Calculated properties

Within rev-vdW-DF2, GeBi2Te4 (R-3m, no. 166) is found to have a volume per atom of 32.4 Å³ per atom. Measurements on it find a volume of 29.61 Å³/atom (diffraction).

Nb3Te4 (P6_3/m, no. 176) was studied in GGA-PBE, where its calculated energy gap equals 0.00 eV. Experimentally, it has a band gap of 0 eV (Nb3Te4 type, a metal, no gap).

TaNbAl6 (C2/m, no. 12) was studied in MACE-MPA-0 (machine-learned potential), where its lowest Γ-point phonon frequency excluding acoustic modes (imaginary reported as negative) equals 149.2 cm^-1.

Within PBEsol+D3, Cd8SeS3Te4 (P3m1, no. 156) (remark: doubtful: it includes the strain energy of another functional's geometry) is found to have an enthalpy of mixing ΔH_mix from the P3m1 end members Cd2SeTe and Cd2STe of -0.155 meV atom⁻¹.

Within GGA-PBEsol, boron replacing carbon (site 3 of 3) in Si5C3Ge2 (R3m, no. 160) (16.7% B) is found to have a cell length a of 3.279 angstrom, a c of 44.57 angstrom, an average of the 4 shortest interatomic distances from the doping site of 1.946 angstrom and a lattice volume change on a per-atom basis of 2.812 %.

Within optB88-vdW, a neutral germanium vacancy (site 2 of 2) in Ge2SbGaTe5 (P3m1, no. 156) (36-atom cell) is found to have a N(E) within ~0.4 eV of EF of 0.368 states/eV per atom.

a (110)-oriented zinc-blende titanium carbide surface (F-43m, no. 216) (8.3 Å film) was studied in DFT-LDA, where its EA equals 3.67 eV.

Indium replacing tungsten in NbWSe2Te2 (P-6m2, no. 187) (1 in 4) was studied in PBE+D3(BJ), where its cell length a equals 3.475 angstrom, its c equals 13.10 angstrom, its average of the 6 shortest interatomic distances from the doping site equals 2.922 angstrom and its lattice volume change on a per-atom basis equals 2.174 %.

a (11-20)-oriented MgCd2O3 surface (P3m1, no. 156) (5.1 Å film) was studied in RPBE (remark: doubtful: it includes the strain energy of another functional's geometry), where its surface energy per unit area equals 0.86 J/m^2.

Within r²SCAN, a (100)-oriented O'3-sodium nickel oxide surface (C2/m, no. 12) (10.1 Å film) is found to have a maximum site-projected spin moment of 0.854 μ_B.

a (110)-oriented NiCu2 surface (Fm-3m, no. 225) (11.4 Å film) was studied in GGA-PBE, where its workfunction equals 4.78 eV.

A neutral copper interstitial in TeSe (P2, no. 3) (24-atom cell, Se-rich) was studied in r2SCAN+D4 (remark: doubtful: it includes the strain energy of another functional's geometry), where its defect formation energy equals 0.71 eV.

Mg2Si (magnesium silicide) (Fm-3m, no. 225) was studied in HSE06@PBE, where its calculated energy gap equals 0.62 eV. Experiment gives Mg2Si (Fm-3m) a band gap of 0.77 eV (antifluorite, 0 K).

Within GGA-PBEsol, a (001)-oriented rock-salt lithium chloride surface (7.7 Å film) is found to have a calculated energy gap of 5.81 eV. Experiment gives bulk LiCl (Fm-3m) a band gap of 9.4 eV.

The (010) surface of Ge5Si (Imm2) (18.1 Å film, hydrogen-capped) was studied in HSE06@PBE, where its ionization energy equals 4.66 eV.

The (11-20) surface of GaAlNP (P3m1) (3.5 Å film) was studied in GGA-PBEsol, where its EA equals 3.19 eV.

HfZrS2TeSe (C2) was studied in GGA-PBEsol, where its calculated energy gap equals 1.17 eV.

a (110)-oriented chalcopyrite copper gallium sulfide surface (7.5 Å film) was studied in PET-OMat-S (machine-learned potential), where its surface energy per unit area equals 0.41 J/m^2.

The (110) surface of B2 TiZn (Pm-3m) (11.0 Å film) was studied in SevenNet-l3i5 (machine-learned potential), where its surface energy per unit area equals 1.40 J/m^2.

Ge2Si (Imma, no. 74) was studied in GGA-PBEsol, where its ΔEf equals 0.02 eV per atom.

Within DFT-LDA, the (100) surface of CoCuAl2 (Pmn21) (4.1 Å film) is found to have a N(E) within ~0.2 eV of EF of 0.603 states/eV per atom.

HfGeO4 (P2/c) was studied in SCAN, where its effective mass of electrons equals 0.53 m₀.

Hf2ZrTi3C2N4 (Amm2, no. 38) was studied in PET-OMat-S (machine-learned potential), where its Hill shear modulus equals 160.6 GPa, its Hill Young's modulus EH equals 395.5 GPa, its largest normal-mode wavenumber at the simulation cell's Brillouin-zone center equals 677.7 cm^-1 and its enthalpy of mixing ΔH_mix from the I4mm end members HfZr2CN2 and HfTi2CN2 equals 34.87 meV atom⁻¹.

Within GGA-PBEsol, Mg2Y4Ge3Sb (Amm2, no. 38) is found to have a ΔEf of -0.84 eV per atom.